First-principles data

Compound, Space group, Theory, Computed min. direct gap [eV], observed
YNbO4, "I41/amd, No. 141", r2SCAN meta-GGA, 4.607, "YNbO4 (monoclinic fergusonite, C2/c): band gap = 4.56 eV (powder, 300 K, diffuse reflectance)"